[MACE-MPA-0 (machine-learned potential)] trigonal Ca2MgO3 in P-3m1, no. 164: elastic constant C44 = 78.55 GPa, Poisson's ratio (Hill average) = 0.231, longitudinal speed of sound in a polycrystal = 8.008 km/s, transverse speed of sound in a polycrystal = 4.737 km/s, elastic Debye temperature = 671.8 K
[PBEsol] monoclinic Ag8Sn3 in C2/m, no. 12, (100) surface, 4.5 Å thick film: density of states within about 0.2 eV of the Fermi level = 0.444 states/eV per atom
[HISS] triclinic Y2Sc4AsS5 in P1, no. 1: density of states within about 0.4 eV of the Fermi level = 0.368 states/eV per atom, energy of mixing from Sc6AsS5 and Y6AsS5 in the C2/m structure = 22.90 meV/atom
[LDA] rhombohedral MgBi2Te4 in R-3m, no. 166: hole mass (harmonic mean over directions) = 0.367 m_e
[HSE12s] tetragonal TaPt in P4/nmm, no. 129, (110) surface, 11.8 Å thick film: work function = 4.81 eV
[HSE06+D3] rhombohedral GeSbTe3 in R-3, no. 148, sheet, layer number N = 1: calculated smallest direct gap = 1.694 eV
[PBEsol+DMFT] Ir2Co5 in C2/m, (001) surface, 5.6 Å film: calculated band gap = 0.00 eV
[HISS] U2AsN2 in P-3m1: largest spin moment on one atom = 1.327 μB; vs measured: ordered moment 1.6 μB (for U, 4 K, neutron diffraction)